[PET-OMat-S (machine-learned potential)] rhombohedral ordered Cd₀.₈Mg₀.₂Se₀.₂Te₀.₈ in R3m, no. 160: C44 = 10.92 GPa, Poisson's ratio ν_H in the Hill approximation = 0.341, longitudinal wave speed c_L in a polycrystal = 3.228 km/s, transverse sound velocity v_t of the polycrystalline aggregate = 1.586 km/s, elastic-constant Debye temperature T_D = 162.6 K
[HSE12s] tetragonal MnGaGe (manganese gallium germanide) in P4/nmm, no. 129, applied [110]–[001] shear of +2.25%: magnetic moment per atom = 1.4 μB/atom; vs experimental value: unstrained MnGaGe (P4/nmm): saturation moment per atom 0.5533 μB (4.2 K, saturation magnetization)
[r²SCAN+D3(BJ)-ATM] orthorhombic intermetallic Ta₃VW₄ in Cmmm, no. 65: calculated energy band gap = 0.0 eV
[PBEsol] rhombohedral Sb₆O₈S in R3̄, no. 148: elastic-constant Debye temperature T_D = 261.7 K
[GW (G₀W₀@r²SCAN)] rhombohedral ordered CoPSe₀.₂₅S₀.₇₅ in R3, no. 146, +2.4% equibiaxial strain in (101̄0), other strain components zero: calculated minimum vertical band gap = 1.929 eV
[MGGAC] NaBiSn2O6 in R3: harmonic average of the effective mass of holes over crystal directions = 1.726 m₀
[PBEsol] tetragonal ordered CaCuSb₀.₂₅As₀.₇₅ in I4mm, no. 107, at a pressure of 5 GPa (remark: without LO-TO splitting): ω_max(Γ) = 255 cm⁻¹
[PET-OMat-S+D3(BJ) (machine-learned potential)] cubic NaCaP (sodium calcium phosphide) in F4̄3m, no. 216: E_form = -0.9 eV atom⁻¹
[PBEsol] orthorhombic HCdOF in Pnma, no. 62 (remark: without LO-TO splitting): ω_max(Γ) = 3389 cm⁻¹
[PBEsol] monoclinic PbZn₃TeSe₂S in Pm, no. 6: CBM effective mass = 0.30 m₀
[r²SCANh] tetragonal AgHg₂BS₄ in I4̄, no. 82: calculated minimum vertical band gap = 1.177 eV
[PET-MAD-S 1.6 (machine-learned potential)] cubic Lu₃InS (lutetium indium sulfide) in Pm3̄m, no. 221: E_form = -0.9 eV atom⁻¹